First-principles data

formula  space group  system  functional  remark  result  lab value
CaCdSn₂  P4/mmm  under biaxial strain of +2.4% in the (001) plane, other dimensions fixed  PET-OMat-S (machine-learned potential)  -  lowest ω_opt(Γ) (< 0 if imaginary) 30.21 cm-1  -
C54 TiSi2  Fddd  at 12 GPa  PBEsol  -  atomic volume 12.9 Å^3/atom  TiSi2 (Fddd) at ambient pressure: volume = 14.14 Å³/atom (diffraction)
BiGa  Fm-3m  -  PBE  -  atomic volume 27.0 Å^3/atom  -
K4HgP2  R-3m  -  PBEsol  doubtful  average electronic part of the relative permittivity 4.972; mean long-wavelength refractive index 2.230  -
diamond (C)  -  -3% uniaxial strain parallel to [001]  LDA  without LO-TO splitting  ω_max(Γ) 1367 cm-1  unstrained C (diamond, Fd-3m): highest zone-centre phonon = 1332 cm⁻¹ (single crystal, Raman)
Cs4WTeO6  P3  +6.75% shear strain between [1-100] and [11-20]  LDA  doubtful  directional harmonic mean hole mass ⟨1/mh*⟩⁻¹ 1.250 m0  -
Rb₂AuInI₆  P4/mmm  -  PET-OMat-S (machine-learned potential)  -  G_VRH 7.55 GPa; isotropic Young's modulus in the Voigt–Reuss–Hill (VRH) scheme 20.03 GPa; elastic modulus C11 36.92 GPa; elastic modulus C12 11.77 GPa; elastic modulus C13 12.34 GPa; elastic modulus C33 28.27 GPa  -
Janus PtSSe  P3m1  +0.8% isotropic strain within the (0001) plane  PBE+D3(BJ)  -  atomic volume 18.4 Å^3/atom  -